Calculations on cubic Li4I3Cl in Pm-3m, cubic with DFT (PBEsol) yield a Hill shear modulus of 15.65 GPa, an E_Hill of 38.59 GPa, a max. Γ phonon freq. (computed cell) of 233.7 cm-1, an isotropic Poisson ratio (VRH) of 0.233, a longitudinal sound speed in the polycrystalline material of 3.405 km/s and a transverse elastic wave velocity in the polycrystal of 2.009 km/s. With DFT (PBE), we obtain for cubic intermetallic TiWRuNi in F-43m, cubic a calculated band gap of 0.00 eV. With DFT (PBEsol), we obtain for tetragonal intermetallic Ta3Ru2Al in P4/mmm, tetragonal a basal-plane ρλ of 9.633 10⁻¹⁶ Ω m², a ρ_0 × λ (∥ c) of 35.06 10⁻¹⁶ Ω m², an isotropic Poisson ratio (VRH) of 0.314, a longitudinal sound speed in the polycrystalline material of 4.869 km/s, a transverse elastic wave velocity in the polycrystal of 2.533 km/s and an elastic Debye temperature θ_D of 335.0 K. Calculations on fluorite-type AuIn2 with DFT (PBEsol) (remark: without LO-TO splitting) yield a highest optical phonon frequency at Γ of 120 cm-1. Calculations on cubic zinc sulfide ((001) biaxial strain, ε = -2%) with DFT (PBEsol) yield a B_0 of 86 GPa. Measurements on unstrained ZnS (sphalerite, F-43m) find a bulk modulus of 77.1 GPa (298 K, adiabatic). With GW (G₀W₀@PBE), we obtain for tetragonal AlBP2 in P-4m2, tetragonal a calculated E_g (direct) of 1.486 eV. Calculations on hexagonal diamond Si in P63/mmc (+0.8% uniaxial strain along [11-20]) with modified Tersoff (force field) yield a cell volume per atom of 20.1 A^3/atom. When unstrained Si (Fd-3m) is measured, the volume is 20.02 Å³/atom (diffraction). With DFT (PBE), we obtain for rhombohedral CdBeSSe in R3m, rhombohedral a calculated E_g (direct) of 1.965 eV. Calculations on Sr2PbO3 in Immm with MACE-MPA-0 (machine-learned potential) yield a formation energy of -2.09 eV per atom. With DFT (PBEsol), we obtain for tetragonal intermetallic Zr2Ni in I4/mcm, tetragonal an ab-plane electron-phonon resistivity at 300 K of 63.02 uOhm cm, a phonon resistivity ρ_ph parallel to c at T = 300 K of 72.25 uOhm cm, an electron-phonon coupling constant λ of 0.727 and an electronic mean free path ℓ at 300 K of 2.305 nm. Calculations on cubic Li (lithium) in Im-3m, cubic ((001) plane strained biaxially by +1.6%, remaining dimensions unchanged) with rev-vdW-DF2 yield a calculated band gap of 0.00 eV. Experimentally, unstrained Li (bcc, Im-3m) has a band gap of 0 eV (a metal, no gap). Calculations on cubic intermetallic TiWMoNi in F-43m, cubic with PET-OMat-S (machine-learned potential) yield a cell volume per atom of 14.7 A^3/atom. With r2SCAN meta-GGA, we obtain for trigonal WMoBSi in P3m1, trigonal a formation energy of -0.05 eV per atom. Calculations on CaF2-type cobalt disilicide ([110] axis strained uniaxially by +1%) with PET-MAD-S 1.6 (machine-learned potential) (remark: without LO-TO splitting) yield a highest optical phonon frequency at Γ of 314 cm-1. Calculations on rhombohedral NaN3 (sodium azide) in R-3m, rhombohedral (R-3m starting geometry) with WC yield a calculated band gap of 4.07 eV. With LAK, we obtain for trigonal AlB2N2P in P3m1, trigonal ((0001) biaxial strain, ε = +1.5%) a strain energy of 5.835 meV per atom and an average in-plane stress (tensile positive) of 6.769 GPa.